Calculated properties

calcia (CaO), +1.5% uniaxial strain along [001] by rigid-ion Morse (force field) -> average volume per atom 13.8 Å3/atom; vs lab value: unstrained CaO (Fm-3m): volume = 13.95 Å³/atom (298 K, diffraction)
ceria (cerium(IV) oxide) (space group Fm-3m), +2.25% biaxial strain in the (001) plane by DFT (r2SCAN) -> density 6.896 g/cm3, average distance from each atom to its closest neighbor 2.379 Å, shortest center-to-vertex distance in the Ce coordination polyhedron 2.379 Å, first-shell Ce bond distance (max.) 2.379 Å, ε⊥ (normal to the (001) plane) -1.245 %; vs lab value: unstrained CeO2 (Fm-3m): density = 7.13 g/cm³ (298 K)